First-principles data

Ti3Ta2Re4Pd (P4/mmm)
functional: DFT-r2SCAN
ΔE<sub>f</sub>: -0.51 eV atom⁻¹

monoclinic Zn<sub>15</sub>Ni<sub>13</sub>Co<sub>2</sub>O<sub>32</sub>H<sub>2</sub> (Cm, #8)
functional: r2SCAN+U
shear modulus G: 77 GPa
elastic modulus: 204 GPa

cubic RuNiSc<sub>2</sub> (Fm-3m, #225)
functional: DFT-r2SCAN
remark: the magnetic order is undecided
magnetic moment: 0.04 μ_B/atom

WC-type MoN(10-10) surface
functional: the study of adsorption in HSE06 (starting from r2SCAN's structures)
E<sub>ads</sub> of CO (HSE06): -1.61 eV

ZrZnAl22As24 (P3m1)
functional: DFT-r2SCAN
shear modulus G: 40 GPa
elastic modulus: 102 GPa

tetragonal PtCoFe<sub>2</sub> (P4/mmm, #123)
functional: DFT-r2SCAN
theoretical band gap: 0.00 eV

Nb11ReB12 (Pm), interstitial O
functional: DFT-r2SCAN
E<sub>b</sub> of one added O atom: 0.04 eV
V(host + one O atom) − V(host): 9.7 Å³
change in total magnetic moment of the cell on adding one O atom: 0.00 μ_B

Bi3Ni2CoO8 (Pmc21), (100) surface
functional: DFT-r2SCAN
ionization potential (IP): 4.90 eV

triclinic Bi<sub>8</sub>Ge<sub>6</sub>O<sub>25</sub> (P1, #1)
functional: DFT-r2SCAN
stabilisation energy of the self-trapped hole relative to the delocalised hole: 1.18 eV
single-particle level of the hole polaron measured from the VBM: 2.75 eV

monoclinic Ti<sub>3</sub>HfC<sub>3</sub>N (Pm, #6)
functional: DFT-r2SCAN
mass per unit volume: 7.31 g/cm³
formation energy ΔE<sub>cp</sub> relative to the most competing phases: 38 meV atom⁻¹
energy of cohesion: 7.25 eV atom⁻¹
density of states at the Fermi level: 0.21 per eV per atom

tetragonal CuCs<sub>2</sub>SbSe<sub>4</sub>(100) surface (I-4, #82)
functional: DFT-r2SCAN
γ<sub>surf</sub>: 0.18 J/m2

cubic Nb<sub>2</sub>Hf<sub>2</sub>Ba<sub>3</sub>O<sub>12</sub> (Pn-3m, #224)
functional: DFT-HSE06
magnetic moment: 0.00 μ_B/atom

N<sub>5</sub>ORbZr<sub>5</sub> (P2<sub>1</sub>/m, monoclinic)
functional: DFT-r2SCAN
ΔE<sub>f</sub>: -1.96 eV atom⁻¹

Ba6Mo5O20(AsO4) (P-1), (001) surface
functional: the study of adsorption in HSE06 (starting from r2SCAN's structures)
E<sub>ads</sub> of H<sub>2</sub>O (HSE06): -0.68 eV

cubic MgSb<sub>2</sub>Te<sub>4</sub> (Fd-3m, #227)
functional: r2SCAN+rVV10
hydrogenic donor binding energy: 3.2 meV
a<sub>B</sub>* of a hydrogen-like donor: 76.2 Å
static relative permittivity ε<sub>r</sub> screening a point charge: 29.8

orthorhombic AlGaMgON<sub>2</sub> (Cmc2<sub>1</sub>, #36)
functional: DFT-r2SCAN
mass per unit volume: 4.05 g/cm³
formation energy ΔE<sub>cp</sub> relative to the most competing phases: 158 meV atom⁻¹
energy of cohesion: 5.02 eV atom⁻¹

monoclinic AlGa<sub>3</sub>O<sub>6</sub> (P2<sub>1</sub>/m, #11)
functional: DFT-HSE06
theoretical minimum direct energy gap: 4.62 eV
bandgap calculated with spin–orbit coupling (SOC): 4.59 eV
mass per unit volume: 5.41 g/cm³
formation energy ΔE<sub>cp</sub> relative to the most competing phases: 3 meV atom⁻¹
observed: Al0.5Ga1.5O3 (alloy, monoclinic beta, C2/m): band gap 5.15 eV (film, XPS energy loss onset)

orthorhombic NbAlI<sub>8</sub> (Cmcm, #63)
functional: DFT-HSE06
theoretical band gap: 1.46 eV

cubic ZrSr<sub>6</sub>O<sub>8</sub> (Fm-3m, #225)
functional: PBE0
theoretical minimum direct energy gap: 6.05 eV
mass per unit volume: 4.76 g/cm³
formation energy ΔE<sub>cp</sub> relative to the most competing phases: 8 meV atom⁻¹

cubic Ni<sub>6</sub>Nd<sub>3</sub>Si<sub>2</sub>(100) surface (Im-3m, #229), no spin
functional: DFT-r2SCAN
γ<sub>surf</sub>: 1.43 J/m2

orthorhombic InNi<sub>3</sub>Zr<sub>3</sub>Sb<sub>2</sub> (Imm2, #44)
functional: DFT-r2SCAN
magnetic moment: 0.00 μ_B/atom

hexagonal NbInO<sub>2</sub> (P-6m2, #187)
functional: r2SCAN+rVV10
mean atomic volume: 13.4 Å3/atom

CsZr12Si12Te8Se4I (Cmmm)
functional: r2SCAN+rVV10
ΔE<sub>f</sub>: -1.05 eV atom⁻¹

NiAs2 (Pbca), (100) surface, no spin
functional: DFT-r2SCAN
work function φ: 4.98 eV

Bi2Pt2AuTe4 (P-3m1)
functional: r2SCAN+rVV10
B<sub>0</sub>: 63 GPa

Mg10Zn5RuF32 (Pmmm)
functional: DFT-r2SCAN
mass per unit volume: 3.95 g/cm³
formation energy ΔE<sub>cp</sub> relative to the most competing phases: 29 meV atom⁻¹
energy of cohesion: 4.51 eV atom⁻¹

tetragonal Al<sub>2</sub>CuSc (P4/mmm, #123)
functional: DFT-r2SCAN
maximum local magnetic moment: 0.39 μ_B
μ_0M_s: 0.00 T
absolute DOS spin polarization at E<sub>F</sub>: 0.00 %
energy gain of the FM state over the most stable alternative spin configuration: -4 meV per magnetic atom

cubic AlIr<sub>2</sub>Sc (Fm-3m, #225)
functional: DFT-HSE06
theoretical band gap: 0.00 eV

CaCu2O4 (Ccce)
functional: r2SCAN, with faces that a learned potential relaxed and DFT didn't
E<sub>f</sub> (5 nm NP, from slabs relaxed by MLIP, not DFT): -1.336 eV atom⁻¹

rhombohedral Ir<sub>8</sub>Ta<sub>5</sub>Ti<sub>3</sub>Li<sub>3</sub>Si<sub>8</sub> (R3m, #160)
functional: DFT-r2SCAN
ΔE<sub>f</sub>: -0.86 eV atom⁻¹

rhombohedral RaBa<sub>23</sub>Bi<sub>15</sub>O<sub>64</sub>N (R3m, #160)
functional: DFT-r2SCAN
magnetic moment: 0.00 μ_B/atom

monoclinic GaTiRh<sub>2</sub> (C2/m, #12)
functional: DFT-r2SCAN
ΔE<sub>f</sub>: -0.88 eV atom⁻¹